{"formula": "Nb2MoPd", "sg": "P4/mmm", "xc": "r²SCAN", "colour CIELAB (L*)": 82, "colour CIELAB (a*)": -1, "colour CIELAB (b*)": -2, "colour CIELAB (C*)": 2}
{"formula": "ScGa(BO3)2", "sg": "R-3", "xc": "r²SCAN", "gap slope with pressure [meV/GPa]": 29.9, "theoretical gap slope with log volume [eV]": -5.64, "theoretical least direct gap slope with log volume [eV]": -5.62, "hydrostatic bulk modulus [GPa]": 188}
{"formula": "Sc3AuAl2", "sg": "#123", "xc": "r²SCAN", "states at the Fermi level [per eV per atom]": 0.56}
{"formula": "Y6WBi2", "sg": "P-62m", "xc": "r2SCAN+rVV10", "electrons per atom (filled shells, Bi 6p)": 3.9, "band centre from the Fermi level (filled shells, Bi 6p) [eV]": -2.92}
{"formula": "Mg6Ir2Zn", "sg": "#136", "case": "193Ir Mössbauer effect", "xc": "r²SCAN", "isomer shift against Ir metal (Ir) [mm/s]": 0.51}
{"formula": "La4AsP2N", "sg": "Cmcm", "xc": "r2SCAN+rVV10", "field gradient Vzz (As) [×10²¹ V/m²]": 10.5, "field gradient's asymmetry (As)": 0.18, "quadrupole coupling size (As) [MHz]": 79.0, "highest NQR line (As) [MHz]": 39.7, "field gradient Vzz (P) [×10²¹ V/m²]": 0.93, "field gradient's asymmetry (P)": 0.86}
{"formula": "ZrSi2", "sg": "#70", "xc": "r²SCAN", "interband ε2 (0.5 eV)": 22, "interband ε2 (0.75 eV)": 18, "interband ε2 (1 eV)": 24, "interband ε2 (1.25 eV)": 23, "interband ε2 (1.5 eV)": 23, "interband ε2 (2 eV)": 24}
{"formula": "V6AuSi", "sg": "#200", "xc": "r²SCAN", "magnetisation [T]": 0.35, "spin polarisation at Fermi level [%]": -2}
{"formula": "Ga2GeV12S24", "sg": "#44", "xc": "r²SCAN", "energy above hull [meV/atom]": 2, "cohesive energy [eV/atom]": 4.60, "density [g/cm³]": 3.83}
{"formula": "Cs2TlTiBr6", "sg": "#2", "xc": "HSE06", "sizes of the largest moments within atomic spheres (Ti) [μB]": 0.87}
{"formula": "Rb3LiPb4", "sg": "#63", "xc": "r²SCAN", "distance to the next valence band [eV]": 0.20}
{"formula": "Tb2Rh3Si5", "sg": "C2/c", "xc": "r²SCAN", "colour CIELAB (L*)": 72, "colour CIELAB (a*)": 0.00, "colour CIELAB (b*)": 3, "colour CIELAB (C*)": 3}
{"formula": "LiLaBi", "sg": "#194", "xc": "r2SCAN+rVV10", "resistivity times mean free path along worst axis [×10⁻¹⁶ Ω m²]": 38.4}
{"formula": "MgTi5In2", "sg": "#38", "xc": "r²SCAN", "resistivity times mean free path along worst axis [×10⁻¹⁶ Ω m²]": 56.2, "spin polarisation of current [%]": -15}
{"formula": "Na2CeBiS4", "sg": "#10", "xc": "r²SCAN", "other spins edge below the valence band top [eV]": 1.60, "other spins edge above the conduction band bottom [eV]": 0.02}
{"formula": "Tl3La2UTe6", "sg": "#12", "xc": "r2SCAN+rVV10", "nearest neighbours (U–Te) [Å]": 3.17, "nearest neighbours (La–Te) [Å]": 3.22, "nearest neighbours (Tl–Te) [Å]": 3.45}
{"formula": "NiV2O6", "sg": "#162", "xc": "HSE06", "theoretical band gap [eV]": 2.6}
{"formula": "Y2MnInC", "sg": "#123", "xc": "r²SCAN", "plasma frequency [eV]": 3.21, "rms Fermi velocity [×10⁵ m/s]": 4.66, "resistivity times mean free path [×10⁻¹⁶ Ω m²]": 23.6, "lowest plasma frequency [eV]": 2.86, "highest plasma frequency [eV]": 3.36, "resistivity times mean free path along best axis [×10⁻¹⁶ Ω m²]": 22.4}
{"formula": "RuRh", "sg": "#164", "case": "99Ru Mössbauer effect", "xc": "r²SCAN", "isomer shift against Ru metal (Ru) [mm/s]": 0.03, "quadrupole coupling (Ru) [mm/s]": 0.03, "field gradient Vzz (Ru) [×10²¹ V/m²]": 0.33, "field gradient's asymmetry (Ru)": 0.00}
{"formula": "ScCuAgZn", "sg": "#216", "xc": "r²SCAN", "remark": "metallic, and in good metals electrons carry most of the heat", "bulk over shear modulus": 4.54, "longitudinal sound speed [km/s]": 4.29, "transverse sound speed [km/s]": 1.77, "mean sound speed [km/s]": 2.00, "Debye temperature [K]": 237, "minimum lattice thermal conductivity [W/(m K)]": 0.69}
{"formula": "Cu3Co4ZrO12", "sg": "#204", "xc": "r2SCAN+U", "volume [Å³/atom]": 9}
{"formula": "WIrB4", "sg": "#187", "xc": "r²SCAN", "nearest neighbours (B–B) [Å]": 1.84, "nearest neighbours (Ir–B) [Å]": 2.19, "nearest neighbours (W–B) [Å]": 2.21}
{"formula": "Ca3Pt4Ga7", "sg": "#12", "xc": "r²SCAN", "energy of formation [eV/atom]": -0.8}
{"formula": "Ba3AlSe4Cl", "sg": "Pnma", "xc": "r2SCAN+rVV10 shifted to the HSE06 gap", "refractive index at long wavelengths": 2.19, "electronic permittivity": 4.80, "refractive index at 589 nm": 2.28, "birefringence at long wavelengths": 0.042, "birefringence at 589 nm": 0.047, "Abbe number": 18}
{"formula": "Y2(SeO4)3", "sg": "#167", "xc": "r²SCAN", "energy above hull [meV/atom]": 0.0, "cohesive energy [eV/atom]": 4.66, "density [g/cm³]": 3.06}
{"formula": "SrNi2Ge2", "sg": "#129", "xc": "r²SCAN", "colour CIELAB (L*)": 78, "colour CIELAB (a*)": 0.00, "colour CIELAB (b*)": 16, "colour CIELAB (C*)": 16}
{"formula": "La12CuIn3", "sg": "P4/mmm", "xc": "r²SCAN", "field gradient Vzz (Cu) [×10²¹ V/m²]": 1.38, "field gradient's asymmetry (Cu)": 0.00, "quadrupole coupling size (Cu) [MHz]": 7.34, "highest NQR line (Cu) [MHz]": 3.67}
{"formula": "Rh3Al", "sg": "#194", "xc": "r²SCAN", "nearest neighbours (Rh–Al) [Å]": 2.66}
{"formula": "BaIn3Ge2", "sg": "C2/m", "xc": "r²SCAN", "states at the Fermi level [per eV per atom]": 0.28}
{"formula": "V12Si3P", "sg": "Pmmm", "xc": "r²SCAN", "plasma frequency [eV]": 2.89, "rms Fermi velocity [×10⁵ m/s]": 1.87, "resistivity times mean free path [×10⁻¹⁶ Ω m²]": 12.0, "lowest plasma frequency [eV]": 2.83, "highest plasma frequency [eV]": 3.01, "resistivity times mean free path along best axis [×10⁻¹⁶ Ω m²]": 11.9}
{"formula": "FeNi3Cu4", "sg": "#12", "xc": "r²SCAN", "largest spin moment within a sphere [μB]": 3.05}
{"formula": "C21H14O2Se", "sg": "#1", "xc": "r2SCAN+rVV10", "volume [Å³/atom]": 10, "experiment": "volume = 10.96 Å³/atom (293 K, diffraction)"}